First-principles data

crystal & space group & system & functional & remark & result & measured \\
\hline
ordered Sn$_{0.25}$Ge$_{0.75}$Se$_{0.75}$Te$_{0.25}$ & R3m, #160 & Sb$_{\mathrm{Sn}}$, 1 out of 4 & HSE06 & - & calculated widest DOS gap near the Fermi level E$_F$ 0.386 eV; calculated energy separation between the highest filled and lowest empty states 0.000 eV & - \\
monoclinic zinc tungstate & - & Ir$_{\mathrm{Zn}}$, 1 out of 4 & DD-r²SCANH & doubtful & calculated widest DOS gap near the Fermi level E$_F$ 2.026 eV; total spin moment m$_s$ of the cell 0.250 μB; highest spin magnetic moment among all atomic sites 0.106 μB & - \\
titanite-type CaGe2O5 & C2/c & K substituting for Ca, 1 in 4 & LC-ωPBE & - & calculated widest DOS gap near the Fermi level E$_F$ 8.143 eV; calculated energy separation between the highest filled and lowest empty states 8.143 eV; total spin moment m$_s$ of the cell 1 μB; highest spin magnetic moment among all atomic sites 0.829 μB & - \\
CaSnN2 & R-3m & neutral Li interstitial, 28-atom cell & HSE06 & - & calculated widest DOS gap near the Fermi level E$_F$ 2.680 eV; calculated energy separation between the highest filled and lowest empty states 0.000 eV & undoped CaSnN2 (R-3m): band gap 2.3 eV (UV-vis diffuse reflectance) \\
MgScInS4 & Imma & Te substituting for S (next to 1 In, 1 Mg and 2 Sc), 1 in 16 & r2SCAN & - & calculated widest DOS gap near the Fermi level E$_F$ 0.697 eV; calculated energy separation between the highest filled and lowest empty states 0.697 eV & - \\
Sc$_4$InAlN$_6$ & Pmm2, #25 & neutral V$_{\mathrm{N}}$ (site 4 of 6), 48 atoms per supercell & HSE06 & - & calculated widest DOS gap near the Fermi level E$_F$ 0.987 eV; calculated energy separation between the highest filled and lowest empty states 0.000 eV & - \\
ordered Mg$_{0.25}$Hg$_{0.25}$Zn$_{0.5}$Se & I$\bar{4}$2m, #121 & Bi$_{\mathrm{Se}}$, 1 out of 16 & HSE06 & - & calculated widest DOS gap near the Fermi level E$_F$ 0.682 eV; calculated energy separation between the highest filled and lowest empty states 0.000 eV & - \\
WMnAl$_{2}$O$_{8}$ & Cmmm & Ga$_{\mathrm{Al}}$ defect, 1 in every 4 substituted & HISS & - & calculated widest DOS gap near the Fermi level E$_F$ 2.615 eV; calculated energy separation between the highest filled and lowest empty states 2.615 eV; total spin moment m$_s$ of the cell 6 μB; highest spin magnetic moment among all atomic sites 2.774 μB & - \\